First-principles data

[r2SCAN+rVV10] free-standing HfO2 slab (parent phase: polar orthorhombic Pca21, orientation: (111), cation layers: 6), polar axis along c, 1×2 cell, OH⁻ added to the positive face and H⁺ to the negative face, 2 of each per 90 Å² cell (remark: not checked against measurements): effective coordination number in cation layer 1 (counted from the polarization's positive face) = 6.1, effective coordination number in cation layer 2 (counted from the polarization's positive face) = 6.8, effective coordination number in cation layer 3 (counted from the polarization's positive face) = 6.8, effective coordination number in cation layer 4 (counted from the polarization's positive face) = 6.8, effective coordination number in cation layer 5 (counted from the polarization's positive face) = 6.8, effective coordination number in cation layer 6 (counted from the polarization's positive face) = 5.9
[r2SCAN+rVV10] a free-standing (101) film of 6 cation layers cut from rutile (P42/mnm) SnO2, bare (remark: not checked against measurements): mean bond length of O bound to 2 cations (at the surface) = 1.99 Å, mean Bader charge of O bound to 2 cations (at the surface) = -1.20 e, mean bond length of O bound to 3 cations (at the surface) = 2.13 Å, mean Bader charge of O bound to 3 cations (at the surface) = -1.26 e
[transition-state theory on optB88-vdW//r2SCAN+rVV10] Si(100)-(2×1):OH,H (one pair per dimer, OH confined to one side of the dimer row), reaction OH* + BuSH → SBu* + H2O (BuSH = butanethiol), in-plane cell area 1.18 nm², pressure of the gas 10 Pa (remark: not checked against measurements): Arrhenius activation energy of desorption of the gaseous product (250 °C) = 0.41 eV, log10 of the rate constant of desorption of the gaseous product in s⁻¹ (250 °C) = 12.0
[r2SCAN on r2SCAN+rVV10 geometries] OSG (SiCOH) with one methyl group per Si atom (modeled as Si22C22O33H66), one N2 molecule (remark: not checked against measurements; the glass is a bond-switching model): solution energy at the lowest site (from the free gas, negative if bound, median over 5 cells) = -0.01 eV
[rev-vdW-DF2] CH3C(C)CH2 adsorbed on the Al-terminated Al3Ti(110) surface: shortest bond from adsorbate C to surface Al = 1.98 Å, shortest bond from adsorbate C to surface Ti = 2.19 Å, longest C-C bond length within the adsorbate = 1.51 Å, longest C-H bond length within the adsorbate = 1.11 Å
[transition-state theory on rev-vdW-DF2//r2SCAN+rVV10] a-SiO2 with an OH site density of 4.1 sites/nm², reaction [C2F3O2]* + Hf(NMe2)4 → NMe2* + [C2F3O2]Hf(NMe2)3 (Hf(NMe2)4 = tetrakis(dimethylamido)hafnium) at a full inhibitor layer of CF3COOH (bound by CF3COOH + OH* → C2O2F3* + H2O; 3.4 per nm²), in-plane cell area 1.45 nm², pressure of the gas 10 Pa (remark: not checked against measurements; a higher saddle may lie on the way; from a constrained structure, not a true saddle; one patch of a glass that a learned potential made; the by-product is still bonded; the slab has a lower form; with estimated vibrations): log10 of the reverse rate constant in s⁻¹ (250 °C) = 9.0
[scalar-relativistic Hartree-Fock] an isolated pair of neutral Be and V atoms, lowest electronic state found, relative to the separate atoms (remark: not checked against measurements): interaction energy (0.7 Å apart) = 90.72 eV, interaction energy (0.8 Å apart) = 55.07 eV, interaction energy (0.9 Å apart) = 34.20 eV, interaction energy (1 Å apart) = 22.35 eV, interaction energy (1.1 Å apart) = 15.68 eV, interaction energy (1.2 Å apart) = 11.80 eV
[rev-vdW-DF2//r2SCAN+rVV10] a-Al2O3 with an OH site density of 7.2 sites/nm², reaction O-H* + SiMe3(NEt2) → O-SiMe3* + HNEt2 (SiMe3(NEt2) = (diethylamino)trimethylsilane), supercell area of 1.11 nm² (remark: r2SCAN+rVV10 missed its lab check on barriers; one patch of a glass that a learned potential made; the slab has a lower form): activation barrier (from the adsorbed state) = 0.87 eV, transition-state energy (relative to the separated reactants) = -0.13 eV
[HSE06 on r2SCAN geometries] Si (Fd-3m) with Ga on 1.85% of the Si sites (9.2×10²⁰ cm⁻³), periodic array of neutral dopants, at the undoped r2SCAN lattice, no spin-orbit coupling (remark: not checked against measurements): number of free holes per dopant = 1, calculated band gap of the undoped host = 1.149 eV
[DFT (PBEsol)] δ-TaN [No. 225] (remark: the lattice has imaginary phonons at 295 K in one or more functionals): lattice constant a = 4.3757 Å; vs measured: a = 4.33 Å (powder)
[HSE06-D3(BJ)//r2SCAN+rVV10] fluorinated β-Ga2O3(010), with 11.6 F per nm², reaction Ga* + 3 F* + HCOOH(g) → Ga vacancy + GaF2(HCOO)(g) + HF(g) at a top Ga atom (originally bonded to 3 F and 2 O), 1.37 nm² cell (remark: r2SCAN+rVV10 missed its lab check on which materials etch; the surface is metastable, as it has a lower form): overall reaction energy per atom removed = 3.92 eV
[DLPNO-CCSD(T)/CBS//B3LYP-D4 plus ωB97M-V/SMD solvation] aqueous-phase reaction of OH⁻ with SiH2F-SiH3 (Si cluster model) that breaks the Si-Si bond, with 3 extra explicit water molecules and 1 M etchant, via an associative route (remark: this method missed its lab check; in ωB97M-V/SMD it lies below a neighboring minimum, so is no barrier from that side): Gibbs energy of the third transition state relative to the separated reactants (H transfer, 25 °C) = -7.3 kJ/mol
[r2SCAN-D4//ωB97X-D3(BJ)] the gas-phase dissociative electron attachment e⁻ + MnI(CO)3 → MnI(CO)2⁻ + CO (remark: not checked against measurements; the double hybrid and the other functionals disagree; a ground state's spin is unsure): thermochemical threshold energy at 0 K = -0.55 eV
[ωB97M-V/C-PCM//B3LYP-D4] aqueous oxidation of the Si-Si bond of SiH-Si across the dimer of a nine-atom cage cut from Si(100) and capped with H (a cluster model of silicon) by H2O2, microsolvated by 3 additional H2O, c(etchant) = 1 mol/L, oxidation in multiple steps (remark: this method missed its lab check): Gibbs energy of the reactant complex relative to the separated reactants (25 °C) = 28.9 kJ/mol, Gibbs energy of the intermediate relative to the separated reactants (with the bond whole, 25 °C) = 117.2 kJ/mol, Gibbs energy of the second transition state relative to the separated reactants (Si-O forms, Si-Si breaks and O-O breaks, 25 °C) = 127.4 kJ/mol, Gibbs energy of the product complex relative to the separated reactants (25 °C) = -443.8 kJ/mol
[r2SCAN with half a core hole] amorphous indium gallium zinc oxide with an atomic ratio of In:Ga:Zn = 2:1:1, O atom (neighbours Ga at 2.03 Å (which has 5 O), In at 2.03 Å (4 O), In at 2.14 Å (5 O), In at 2.39 Å (7 O); 2.75 Å from the defect) at an O vacancy (charge +2; the missing O was bonded to 3 In and 1 Zn; nearest metals In at 2.4 Å, Zn at 2.5 Å, In at 2.6 Å, In at 2.6 Å and In at 3.4 Å), broadened by 1 eV, energy scale aligned to the experimental peak of ZnO (remark: such values missed their lab check; a learned potential made the glass): onset of the O K-edge absorption (where the cross-section reaches 0.25 Mb) = 531.02 eV, centroid of the O K-edge absorption (over 528 to 548 eV) = 538.93 eV, peak energy of the O K-edge absorption (1st of 4 peaks) = 532.5 eV, peak energy of the O K-edge absorption (2nd of 4 peaks) = 535.0 eV, peak energy of the O K-edge absorption (3rd of 4 peaks) = 540.3 eV, peak energy of the O K-edge absorption (4th of 4 peaks) = 547.5 eV
[DFT (r2SCAN)] orthorhombic IrSi [No. 62], unsupported (100) film with a thickness of 0.83 nm, made, 9 atomic planes, both surfaces ending in Si 1.00 Å above the adjacent Ir plane as cut (remark: not checked against measurements): excess energy over the bulk crystal (0 K) = 0.586 eV/atom, excess energy per nominal surface area (0 K) = 2.76 J/m²
[rev-vdW-DF2] reaction Al(Me-amd)(CH3)2* → Al(Me-amd)(CH3)* + CH3* on Ru(10-11), Me-amd: N,N'-dimethylacetamidinate (remark: this method puts whole depositions too far uphill): reaction energy (each species adsorbed separately) = -0.85 eV
[transition-state theory on r2SCAN+rVV10] otherwise clean Si(001)-2×1 with one Ga atom substituted at the nearest equivalent top-layer site that is not bonded to the site, reaction H* + H* → H2(g) (recombinative desorption) at the two atoms of one dimer (Si-H and Si-H), surface supercell of 2.36 nm² (remark: this method missed its lab check on barriers): log10 of the rate constant of crossing the barrier in s⁻¹ (400 °C) = -5.2, log10 of the rate constant of crossing the barrier in s⁻¹ (600 °C) = -0.9, log10 of the rate constant of crossing the barrier in s⁻¹ (800 °C) = 1.8, log10 of the rate constant of crossing the barrier in s⁻¹ (1000 °C) = 3.6
[PBE0-D3(BJ)//ωB97X-D3(BJ)] gas-phase dissociative ionization e⁻ + Al(iPr)Cl2 → Al(iPr)Cl + Cl⁺ + 2 e⁻ (remark: not checked against measurements): thermochemical threshold energy at 0 K = 17.90 eV
[r2SCAN+rVV10] magnesium- and hafnium-codoped wurtzite GaN, with 16.7% and 16.7% of cation sites occupied, respectively, (0001) film, εxx = εyy = -2%, single SQS cell (Ga32Mg8Hf8N48): effective coordination number of N = 3.9, mean bond length of N = 1.969 Å
[transition-state theory on rev-vdW-DF2//r2SCAN+rVV10] bare molybdenum(110), tricarbonyl(trimethylenemethane)ruthenium adsorbed on a full inhibitor layer of trimethoxy(propyl)silane (bound by Si(nPr)(OMe)3 → SiC5H13O2* + CH2O* + ½ H2; 2.0 per nm²), in-plane cell area 1.54 nm², pressure of the gas 10 Pa (remark: not checked against measurements; with estimated vibrations): log10 of the equilibrium fractional coverage by the intact molecule, ignoring reactions (250 °C) = -8.8
[DFT (PBEsol)] cubic Nb3Te [No. 223], r2SCAN-optimized geometry: mean Fermi velocity = 5.21 ×10⁵ m/s
[HSE06 ΔSCF on r2SCAN geometries] amorphous indium gallium zinc oxide with an atomic ratio of In:Ga:Zn = 1:2:1, In atom (neighbours O at 2.06, 2.10, 2.11, 2.25 and 2.25 Å; nearest metal Zn at 3.14 Å), melt-quench model no. 3, without defects (remark: not checked against measurements; a learned potential made the glass): core-level In 3d binding-energy shift (relative to its element's mean in the defect-free film) = 0.00 eV
[RPBE//rev-vdW-DF2] orthorhombic Rh2Si [No. 62], (110) face, outer planes as cut: Rh/Rh/Rh/Si at depths of 0.0/0.2/0.6/0.8 Å, axes: 5.5 × 3.9 × 7.4 Å (remark: not checked against measurements): surface energy (at mid-range chemical potentials) = 2.05 J/m2
[r2SCAN on HSE06 geometries] monoclinic ZrO2, H–O complex (H_i–O_i), charge 0, spin 1/2, about C1 symmetry, nucleus: Zr with 8 O at 2.06 to 2.31 Å, 2.2 Å from the atom with the most spin (remark: this charge is never the stable one): quadrupole coupling eQVzz/h of ⁹¹Zr = 19.4 MHz, net spin on the atom (in its Voronoi cell) = -0.008 electrons
[HSE06 on r2SCAN geometries] interstitial Ba in a-SiCN:H with 39 at.% H, q = +2, midgap Fermi level, mean over the most stable site in each supercell (remark: not checked against measurements; the glass is a bond-switching model; the glass settled further in some cells): solution energy (against a free Ba atom) = -2.15 eV
[hybrid DFT (HSE06)] beta-Si3N4, Mg on the Si site (Mg_Si), most stable configuration of each charge state (remark: the supercell may bias an open shell's anisotropy; not checked against measurements): change in formation energy at a hydrostatic volume change of -1.5% (charge -1, Fermi level at the valence band top) = 239 meV, change in formation energy at a hydrostatic volume change of +1.5% (charge -1, Fermi level at the valence band top) = -241 meV, change in formation energy at -2% biaxial strain in the (001) plane (charge -1, Fermi level at the valence band top) = 472 meV, change in formation energy at +2% biaxial strain in the (001) plane (charge -1, Fermi level at the valence band top) = -559 meV, change in formation energy at -1% strain under uniaxial stress along [100] in the most favourable orientation (charge -1, Fermi level at the valence band top) = 16 meV, change in formation energy at +1% strain under uniaxial stress along [100] in the most favourable orientation (charge -1, Fermi level at the valence band top) = -121 meV
[PBE0-D3(BJ)//ωB97X-D3(BJ)] gas-phase electron-impact dissociative ionization e + SiOFBr → SiOBr⁺ + F + 2e (remark: not checked against measurements): thermochemical threshold energy at 0 K = 15.02 eV
[HSE06 ΔSCF on r2SCAN geometries] InGaZnO4 in a low-density amorphous state at 5.24 g/cm³, metal atom (of those within 4 Å) whose 1s level changes most at an O vacancy (charge +2) (remark: not checked against measurements; a learned potential made the glass; without the cell's charged background, about 0.2 eV higher per unit of positive charge; some sites aren't minima in HSE06; some sites include a lasting rearrangement of the glass): core-level In 3d binding-energy shift (relative to its element's mean in the defect-free film, mean over 5 sites where that is In) = 0.73 eV, core-level In 3d binding-energy shift (relative to its element's mean in the defect-free film, lowest of 5 sites where that is In) = 0.36 eV, core-level In 3d binding-energy shift (relative to its element's mean in the defect-free film, highest of 5 sites where that is In) = 1.33 eV
[DFT (LDA)] calcium- and silicon-codoped wurtzite AlN, with 16.7% and 16.7% of cation sites occupied, respectively, (0001) film, εxx = εyy = +3%, single SQS cell (Al32Ca8Si8N48) (remark: the same calculation in r2SCAN+rVV10 missed its lab check): optical permittivity perpendicular to c = 4.90, optical permittivity along c = 4.97
[hybrid DFT (HSE06)] nitrogen vacancy near the interface of (1-100)-oriented GaN with SiO2, GaN side of interface 2, depth 6.2 Å, 4 Ga first neighbours (remark: one site in one model; this method missed its lab check): isotropic Ga-69 hyperfine coupling of the atom with the most spin (charge state 0) = 1138.8 MHz
[TASK] oxygen vacancy near the a-HfO2/a-In2O3 interface, distance to interface 2 = 6.5 Å, in a-In2O3, In coordination number 4 (remark: one site in one model; not converged with the cell's size; a lower structure may be missing; the same calculation in HSE06 missed its lab check): effective correlation energy U (charge +1) = -1.52 eV